CaPb₂I₆ in C2/m, monoclinic | r²SCAN+rVV10 | ρ_calc 5.362 g/cm^3 | average distance from each atom to its closest neighbor 3.179 Å | a 16.12 Å | b 4.527 Å | length of lattice vector c 10.57 Å | conventional unit-cell parameter β 102.4 °
InNbO₄ in P2₁2₁2, orthorhombic | r²SCAN | lowest q = 0 optical phonon frequency ν_opt (minus sign if imaginary) 51.15 cm-1
Ca₄PNBr₂ in P2/m, monoclinic | GGA-PBEsol (remark: doubtful) | harmonic mean of the directional hole effective masses 0.695 m₀
Sn₂Pb₃Se₂Te₃ in R3m, rhombohedral | DFT-LDA (remark: doubtful: the gap is so narrow that the bands may be crossed or inverted) | calculated min. direct gap 0.129 eV
SiGeS2Se2 in P-3m1 | rVV10 | a 3.494 Å | length of lattice vector c 12.10 Å | ρ_calc 4.191 g/cm^3 | average distance from each atom to its closest neighbor 2.483 Å
FeC₂N₂S₂ in C2/m, monoclinic, under uniaxial strain of -1.5% in the [100] direction | r²SCAN+rVV10 (remark: not the ground state) | highest spin moment of any atom 3.384 μB | strain energy 1.483 meV atom⁻¹ | σ_uniaxial (tensile > 0) -1.873 GPa [lab value: unstrained FeC2N2S2 (C2/m): ordered moment = 4.95 μB (for Fe, 10 K, neutron powder diffraction)]
Sc₂TeS in R3̄m, rhombohedral, using the Y₂TeS cell parameters | HSE | calculated Eg 0.0 eV
HfZrSe₃Te in P3m1, trigonal | rev-vdW-DF2 | cell volume per atom 27 A^3/atom
Cd3ZnS2Te2 in Pmm2 | PET-MAD-S 1.6 (machine-learned potential) | formation enthalpy -0.7 eV atom⁻¹
Ti₆SiSn₂ in P6̄2m, hexagonal | r²SCAN+SOC | formation enthalpy -0.5 eV atom⁻¹
AsSeI in P2₁/m, monoclinic | DFT-LDA | formation enthalpy -0.4 eV atom⁻¹
Pt₄Al₃GaGe₄ in P4̄3m, cubic | r²SCAN+SOC | PtAlGe–PtGaGe mixing energy (F4̄3m endmembers as reference) -0.328 meV atom⁻¹
BeZn₄S₄Te in R3m, rhombohedral | HSE | calculated min. direct gap 1.156 eV
BeHg₃Te₃S in R3m, rhombohedral | PET-OMat-S (machine-learned potential) | isotropic aggregate VS 1.443 km/s | elastic-constant Debye temperature TD 154.5 K
15R-ZnS in R3m, +1.6% biaxial strain in the (0001) plane | HSE | calculated min. direct gap 3.325 eV [lab value: ZnS (sphalerite, F-43m): band gap = 3.8 eV (p-type)]
3R-WS₂, shear strain of +1.5% between the [11̄00] and [112̄0] directions | r²SCAN+D3(BJ) | strain energy 1.257 meV atom⁻¹ | tangential stress 1.485 GPa
SrO₃ in Aea2, orthorhombic | mBJ | CBM effective mass 1.47 m₀
BaPtBiO₆ in P312, trigonal, +1% [112̄0] uniaxial strain, lateral dimensions fixed | GGA-PBEsol | D(E) averaged from about 0.2 eV below to about 0.2 eV above EF 0.829 states/eV per atom | strain energy 0.805 meV atom⁻¹ | σ_uniaxial (tensile > 0) 1.579 GPa
Pt₂Se₃Te in P3m1, trigonal, under uniaxial strain of -1% in the [11̄00] direction | optPBE-vdW | D(E) averaged from about 0.2 eV below to about 0.2 eV above EF 0.299 states/eV per atom | strain energy 0.722 meV atom⁻¹ | σ_uniaxial (tensile > 0) -0.991 GPa
Be₂HgZnSe₄ in P3m1, trigonal | MGGAC | CBM effective mass 0.24 m₀
Li₅H₄F in R3̄m, rhombohedral | AM05 | formation enthalpy -0.9 eV atom⁻¹
Lu₂ZrRh in P4/mmm, tetragonal, using the Hf₂ZrRh cell parameters | GGA-PBEsol | D(E) averaged from about 0.2 eV below to about 0.2 eV above EF 0.968 states/eV per atom | Fermi-surface average of vF 3.368 10⁵ m/s
Ga2N in R-3m | r²SCAN-L | D(E) averaged from about 0.2 eV below to about 0.2 eV above EF 0.187 states/eV per atom
hexagonal BN | DFT-LDA (remark: doubtful: differences from other cells or methods may come from unequal k-meshes, smearings or other settings; without LO-TO splitting) | highest optical phonon frequency at Γ 1378 cm-1 [lab value: highest zone-centre phonon = 1367 cm⁻¹ (hexagonal, AA' stacking, infrared spectroscopy)]